First-principles data

According to optB88-vdW, sulfur substituting for iodine (SI) in matlockite-type BaFI (doped with 12.5% sulfur) has a total spin magnetic moment of the cell of 1 Bohr magnetons and a highest spin moment of any atom of 0.804 Bohr magnetons.
According to HISS, the (001) face of AgInBi intermetallic (space group Immm, no. 71) (17.6 Å thick film) has a calculated energy band gap of 0.00 eV.
At the rev-vdW-DF2 level, a 2D slab of SiTe (space group Cmc21, no. 36) (1 ML) shows a conduction band minimum below the vacuum level of 4.18 eV.
At the DFT-PBEsol level, tin substituting for aluminum (SnAl) (next to 9 Al and 3 Cr) in α-Cr5Al8 (space group R3m, no. 160) (sublattice concentration 1/16) shows a ΔE_sub of 1.82 eV.
At the DFT-r2SCAN level, a neutral native oxygen interstitial (O_{i}) in ordered Mg2Sn0.5Si0.5O4 (space group C2/m, no. 12) (28-atom supercell, referenced to the pure elements) shows an E_form of 1.50 eV.
According to DFT-HSE06, the (100) face of In2AlN3 (indium aluminum nitride) (space group I-4m2, no. 119) (8.4 Å thick film) has an ionization potential (IP) of 5.75 eV.
According to optB86b-vdW, barium substituting for magnesium (BaMg) (12-fold site) in Mg2Si (magnesium silicide) (space group Pnma, no. 62) (sublattice concentration 1/16) has a density of states within about 0.4 eV of the Fermi energy of 0.270 states/eV per atom.
At the DFT-r2SCAN level, HgTe (mercury telluride) (space group Cm, no. 8) shows a V/N of 35.6 Å3/atom. In the lab, HgTe (F-43m) shows a volume of 33.70 Å³/atom (diffraction).